Computed values

crystal & symmetry & system & theory & computed band gap [eV] & measured \\
\hline
TiMoCo2 & Cmmm & - & hybrid DFT (HSE06) & 0.00 & - \\
AgNaTe & P4/nmm, no. 129 & - & TPSSh & 1.08 & - \\
AlCaPd$_2$ & Pmmn, no. 59 & - & hybrid DFT (HSE06) & 0.00 & - \\
gamma-InSe & - & at 1.5 GPa & HSE06+D3(BJ) & 1.22 & InSe (layered bulk crystal, polytype not specified, R3m) at ambient pressure: band gap = 1.35 eV (optical transmission) \\
CuAl2-type CuIn$_2$ & - & - & LDA (VWN) & 0.00 & - \\
Au$_2$BIn$_2$ & Immm, no. 71 & - & hybrid DFT (HSE06) & 0.00 & - \\
Cd2Zn3Se3TeS & Cm & - & OFR2 & 0.64 & - \\
TiPtAu & P4/nmm & - & DFT-PBEsol & 0.00 & - \\
AlGaAsSb & Cc & - & B3PW91 & 1.90 & - \\
YSc3C2 & R-3m & - & SCAN & 0.00 & - \\
Li$_3$Lu$_2$S$_6$Sc & P$\bar{3}$1m, no. 162 & - & DFT-PBEsol & 1.49 & - \\
NbO$_3$Tl & R3m, no. 160 & - & WC & 1.32 & - \\